Simulation summary

Formula, Space group, System, lab value, Functional, Remark, E_f [eV per atom]
CuFGeP, "P4/mmm, no. 123", -, -, PET-MAD-S 1.6 (machine-learned potential), -, -0.58
HfN₈Si₄Zr, "Pm, no. 6", -, -, r2SCAN+rVV10, doubtful: it includes the strain energy of another functional's geometry, -1.28
Pb3Ti2SiO9, P4/mmm, -, -, MACE-MPA-0 (machine-learned potential), -, -2.27
CuF₉FeSr₂, "P2₁, no. 4", -, -, PBE+U, -, -3.19
BiO₆Ru₂Ti, "R3, no. 146", -, -, PBEsol, doubtful: it includes the strain energy of another functional's geometry, -1.41
Mg₂O₄Si, "P3̄m1, no. 164", started as C2/m, "Mg2O4Si (forsterite, Pnma): formation enthalpy = -2173 kJ/mol (298.15 K)", SevenNet-l3i5 (machine-learned potential), -, -2.60
Br₆Cs₂GePb, "P4/mmm, no. 123", -, -, PET-MAD-S 1.6 (machine-learned potential), -, -1.46
GaHO₂, "P2₁3, no. 198", -, "GaHO2 (Pnma): formation enthalpy = -705.1 kJ/mol (powder, from solubility measurements and heat-capacity entropy)", LDA, doubtful, -1.81
Bi₂La, "Cmce, no. 64", -, -, PBE, -, -0.73
Al₃As₂P, "P3m1, no. 156", -, -, LDA, -, -0.51
InN₆Sc₅, "P2/m, no. 10", -, -, PBEsol, -, -1.71
In₂Li, "P3̄m1, no. 164", -, -, PBEsol, -, -0.17
ReSSe, "P6̄m2, no. 187", -, -, LDA, doubtful: it includes the strain energy of another functional's geometry, -0.29
AlGa₃P₂Sb₂, "Pmm2, no. 25", -, -, PBEsol, -, -0.21
CuNaS, "P4/nmm, no. 129", -, -, PBEsol, -, -0.65
Ge₂NiZn, "P3̄m1, no. 164", -, -, PBEsol, -, -0.16
Cu7GeO8, Cm, -, -, r2SCAN, doubtful: it includes the strain energy of another functional's geometry, -0.66
EuGa₂S₂Se₂, "Pm, no. 6", -, -, PET-OMat-S (machine-learned potential), -, -1.07
AlBInN₃, "P3m1, no. 156", -, -, r2SCAN, doubtful, -0.48
N₈Si₃Ti₃, "P6̄, no. 174", -, -, WC, doubtful: it includes the strain energy of another functional's geometry, -1.24
InAlV2O8, P-3m1, -, -, PBE+U, -, -2.42
MoNbNi₆, "P6̄m2, no. 187", -, -, WC, doubtful: it includes the strain energy of another functional's geometry, -0.20
ordered Si₀.₃₇₅Ge₀.₆₂₅, "Pm, no. 6", -, -, PET-OMat-S (machine-learned potential), -, 0.02
AlSe₄V, -, sheet, -, SevenNet-0 (machine-learned potential), -, -0.68
CMo₃N₅Nb₃, "P4mm, no. 99", -, -, PBEsol, -, -0.75
AsIMgZn, "P3m1, no. 156", -, -, r2SCAN+D3(BJ), doubtful: it includes the strain energy of another functional's geometry, -0.66
NaHZr2O5, Cm, -, -, PBE+D3(BJ), -, -2.66
BiLaO₆Sc₂, "P3̄m1, no. 164", -, -, PBEsol, -, -2.96
Hf₃O₈Sn, "P1̄, no. 2", -, -, MS2, doubtful: it includes the strain energy of another functional's geometry, -3.23
PtSe, "Fm3̄m, no. 225", -, -, PET-MAD-S 1.6 (machine-learned potential), -, -0.07
HfNb5N6, R32, -, -, r2SCAN, -, -1.45
BCoRu, "Fmmm, no. 69", -, -, PET-OMat-S (machine-learned potential), -, -0.13